Measurements on bulk TlGaTe2 (I4/mcm) find a band gap of 0.84 eV (thermal gap from electrical transport).
Task: estimate the DFT-PBEsol result for a (101)-oriented surface of TlGaTe2 (thallium gallium telluride) (I4/mcm) (10.5 Å film).
Answer: computed energy gap 0.45 eV

Measurements on MoSeS (P3m1) find an optical gap of 1.78 eV (film, 1 layer, 0 K, photoluminescence of the neutral exciton).
Q: What does HSE06@PBE give for a two-dimensional (2D) nanosheet of MoSeS (molybdenum sulfide selenide) (Pm) (2 layers)?
A: The computed energy gap is 1.63 eV.

Q: What does DFT-r2SCAN give for the (100) Ta2VC3 surface (Immm) (9.2 Å film)?
A: The computed energy gap is 0.00 eV.

Task: estimate the r2SCAN+rVV10 result for ScAlN2 (P3m1).
Answer: computed energy gap 3.70 eV

Task: estimate the DFT-HSE06 result for a two-dimensional (2D) nanosheet of GeC (germanium carbide).
Answer: computed energy gap 2.87 eV

Q: What does DFT-r2SCAN give for TiNbCN (P4/mmm)?
A: The computed energy gap is 0.00 eV.

Q: What does PBE0@PBE give for InGa2N3 (Cm)?
A: The computed energy gap is 2.26 eV.

Q: What does DFT-r2SCAN give for the (110) surface of PtCu2 (Immm) (10.9 Å film)?
A: The computed energy gap is 0.00 eV.

In experiments on NiS (hexagonal NiAs-type, low-temperature phase, P63/mmc), the band gap is 0.15 eV (single crystal, optical reflectivity).
Q: What does DFT (LDA) give for NiS (nickel(II) sulfide) (P42/mmc)?
A: The computed energy gap is 0.00 eV.

Task: estimate the PW91 result for the (110) surface of TiTaO4 (I41md) (4.7 Å film).
Answer: computed energy gap 0.00 eV

Task: estimate the DFT-PBEsol result for the (10-10) Ge3Si surface (P63mc) (13.7 Å film, hydrogen-capped).
Answer: computed energy gap 0.58 eV

Experimentally, bulk HgTe (F-43m) has a band gap of 0.0 eV (300 K).
Task: estimate the DFT-PBE result for the (10-10) cinnabar mercury telluride surface (13.7 Å film).
Answer: computed energy gap 0.69 eV